Computed values

Task: estimate the MACE-MPA-0 (machine-learned potential) result for anti-CdI2-type Ta2C.
Answer: ΔE_f -0.64 eV per atom
Experimentally, Ta2C (P-3m1) has a formation enthalpy of -197.5 kJ/mol, or -0.6823 eV/atom (298 K).

Task: estimate the PBE0@PBE result for a nanosheet of lead tin oxide (Pb5SnO6) (Pm, No. 6) (1 layer).
Answer: calculated smallest valence-to-conduction band gap at the same k-point 3.888 eV

Q: What does DFT-PBEsol give for Ti replacing Fe in R-phase BiFeO3 (1 in 6)?
A: The lattice parameter along the a axis is 5.564 Å, the c is 13.66 Å, the avg. dopant–NN distance (6 neighbors) is 1.983 Å and the relative variation of the volume per atom is 0.861 %.

Q: What does r2SCANh give for ZnSiN2 (R3m, No. 160) (under -1.2% of biaxial strain in the (0001) plane (on the ordered crystal's own axes))?
A: The calculated largest gap near E_F is 1.945 eV and the calculated gap between the highest occupied and lowest unoccupied levels is 1.945 eV.

Q: What does DFT (LDA) give for V substituting for W (site 2 of 4) in W2S3Se (P3m1) (8.33% V) (remark: doubtful)?
A: The total magnetization of the cell is 0.020 μB and the highest spin moment of any atom is 0.006 μB.

Q: What does DFT-PBEsol give for Cs2SnBrCl5 (I4mm, No. 107)?
A: The B_0 is 11 GPa.

Task: estimate the revPBE+D3(BJ) result for a (010)-oriented BeZn2S2Se surface (Imm2, No. 44) (22.2 Å film) (remark: doubtful: it includes the strain energy of another functional's geometry).
Answer: specific surface energy 0.83 J/m²

Q: What does PET-MAD-S 1.6+D3(BJ) (machine-learned potential) give for a nanosheet of WSTe (P6_3mc, No. 186) (3 layers)?
A: The cleaving energy is 0.51 J/m².

Task: estimate the DFT-PBE result for strontium cadmium phosphide (SrCd2P2) (P-3m1, No. 164).
Answer: lattice parameter along the a axis 4.384 Å, c 7.321 Å, volumetric mass density 5.103 g cm⁻³, avg. NN distance r_NN 2.755 Å and minimum distance between any two atoms 2.661 Å
Experiment gives SrCd2P2 (P-3m1) a = 4.338 Å (powder, Guinier X-ray diffraction).

Task: estimate the DFT-r2SCAN result for the neutral C vacancy (site 1 of 2) in tungsten carbide (W2C) (P-31m, No. 162) (27-atom cell).
Answer: mean radial displacement of the defect's first coordination shell (positive outward) -0.046 Å and max. displacement of host atoms 0.052 Å

Q: What does DFT-PBE give for a (11-20)-oriented ordered Cd0.5Hg0.5S surface (P3m1, No. 156) (8.4 Å film)?
A: The electron affinity is 4.60 eV.

Task: estimate the PBE+D4 result for Al2CS (R-3m, No. 166) (remark: doubtful).
Answer: electronic density of states near the Fermi level (within about 0.2 eV) 0.034 states/eV per atom